1. RbBrCl2 (R-3m): HSE06 (remark: without LO-TO splitting) maximum zone-center phonon frequency (no LO-TO splitting) 282 1/cm
2. Hf2GaN (P63/mmc), +1.5% uniaxial strain along [1-100], other dimensions held: r²SCAN (remark: without LO-TO splitting) maximum zone-center phonon frequency (no LO-TO splitting) 530 1/cm
3. Cu2Zn3 (P-3m1): PET-OMAD-S (machine-learned potential) (remark: without LO-TO splitting) maximum zone-center phonon frequency (no LO-TO splitting) 242 1/cm
4. SrPtWO6 (P312): HSE06 (remark: without LO-TO splitting) maximum zone-center phonon frequency (no LO-TO splitting) 792 1/cm
5. AsPO2F6 (P-1), at 2 GPa: PET-OMAD-S+D3(BJ) (machine-learned potential) (remark: without LO-TO splitting) maximum zone-center phonon frequency (no LO-TO splitting) 1168 1/cm
6. LiAg3 (Pm-3m), on the lattice of PtAg3: GGA-PBEsol (remark: without LO-TO splitting) maximum zone-center phonon frequency (no LO-TO splitting) 306 1/cm
7. Au5Cu (P4/mmm): HSE06 (remark: without LO-TO splitting) maximum zone-center phonon frequency (no LO-TO splitting) 183 1/cm
8. NbPd2Sn (Fm-3m): GGA-PBEsol (remark: without LO-TO splitting) maximum zone-center phonon frequency (no LO-TO splitting) 154 1/cm
9. Cs3Rb2AgSb2 (R-3m): r²SCAN (remark: without LO-TO splitting) maximum zone-center phonon frequency (no LO-TO splitting) 179 1/cm
10. Cd2Zn3S3Se2 (R3m): GGA-PBEsol (remark: without LO-TO splitting) maximum zone-center phonon frequency (no LO-TO splitting) 331 1/cm
11. CoNiCuAl2 (P3m1), +1.5% shear strain between [0001] and [1-100]: EAM (force field) (remark: without LO-TO splitting) maximum zone-center phonon frequency (no LO-TO splitting) 331 1/cm
12. Cu3Rh4Ge2 (P-3m1): GGA-PBEsol (remark: without LO-TO splitting) maximum zone-center phonon frequency (no LO-TO splitting) 254 1/cm
13. RuCoNiAl3 (P4mm), -2% biaxial strain in the (110) plane: r²SCAN (remark: without LO-TO splitting) maximum zone-center phonon frequency (no LO-TO splitting) 433 1/cm
14. Ruddlesden-Popper Ba2ZrO4, -3% biaxial strain in the (001) plane: r²SCAN (remark: without LO-TO splitting) maximum zone-center phonon frequency (no LO-TO splitting) 614 1/cm
15. Na2YScS4 (P-3m1): GGA-PBEsol (remark: without LO-TO splitting) maximum zone-center phonon frequency (no LO-TO splitting) 348 1/cm
16. Al6P2AsSb3 (P3m1), -1.5% biaxial strain in the (11-20) plane: r²SCAN (remark: without LO-TO splitting) maximum zone-center phonon frequency (no LO-TO splitting) 451 1/cm
17. Al3PAs2 (P63mc): GFN1-xTB (tight binding) (remark: without LO-TO splitting) maximum zone-center phonon frequency (no LO-TO splitting) 429 1/cm
18. Cd2Sn2As2BiSb (C2), +2.4% uniaxial strain along [100]: LDA (remark: without LO-TO splitting) maximum zone-center phonon frequency (no LO-TO splitting) 204 1/cm
19. Ba2AgAuO4 (C2/m): GGA-PBEsol (remark: without LO-TO splitting) maximum zone-center phonon frequency (no LO-TO splitting) 578 1/cm
20. MoBr3 (molybdenum tribromide) (R-3c): GGA-PBEsol (remark: not the ground state; without LO-TO splitting) maximum zone-center phonon frequency (no LO-TO splitting) 221 1/cm
21. TaNi6Sn (P4/mmm), -1% biaxial strain in the (110) plane: GGA-PBEsol (remark: without LO-TO splitting) maximum zone-center phonon frequency (no LO-TO splitting) 271 1/cm
22. C (carbon) (Fd-3m), -2.4% uniaxial strain along [111]: LDA (remark: without LO-TO splitting) maximum zone-center phonon frequency (no LO-TO splitting) 1392 1/cm; vs experiment: unstrained C (diamond, Fd-3m): highest zone-centre phonon = 1332 cm⁻¹ (single crystal, Raman)
23. MgSc2O4 (Imma): HSE06 (remark: without LO-TO splitting) maximum zone-center phonon frequency (no LO-TO splitting) 712 1/cm
24. Zr6CuAg (Pm-3): GGA-PBEsol (remark: without LO-TO splitting) maximum zone-center phonon frequency (no LO-TO splitting) 229 1/cm
25. GeSe2O6 (P21/c), -0.5% biaxial strain in the (100) plane: GGA-PBEsol (remark: without LO-TO splitting) maximum zone-center phonon frequency (no LO-TO splitting) 811 1/cm
26. tetragonal strontium titanate (I4/mcm), +2% uniaxial strain along [100], other dimensions held: r²SCAN (remark: without LO-TO splitting) maximum zone-center phonon frequency (no LO-TO splitting) 815 1/cm; vs experiment: unstrained SrTiO3 (cubic perovskite, Pm-3m): highest zone-centre phonon = 546 cm⁻¹ (earlier experimental reports)
27. WGe2 (tungsten digermanide) (I4/mmm): PET-MAD-S 1.6 (machine-learned potential) (remark: without LO-TO splitting) maximum zone-center phonon frequency (no LO-TO splitting) 264 1/cm
28. Ca2Zn2AsS2Cl (Imm2): PET-MAD-S 1.6 (machine-learned potential) (remark: without LO-TO splitting) maximum zone-center phonon frequency (no LO-TO splitting) 429 1/cm
29. CaSn2Sb (P4/mmm), -1.5% biaxial strain in the (001) plane: r²SCAN (remark: without LO-TO splitting) maximum zone-center phonon frequency (no LO-TO splitting) 186 1/cm
30. WPt2S2Se4 (P3m1): r²SCAN+rVV10 (remark: without LO-TO splitting) maximum zone-center phonon frequency (no LO-TO splitting) 330 1/cm
31. RuNiMgGa (F-43m): rVV10 (remark: without LO-TO splitting) maximum zone-center phonon frequency (no LO-TO splitting) 318 1/cm
32. BaCu4As2 (Cmmm), +1.2% biaxial strain in the (100) plane: PET-OMAD-S (machine-learned potential) (remark: without LO-TO splitting) maximum zone-center phonon frequency (no LO-TO splitting) 257 1/cm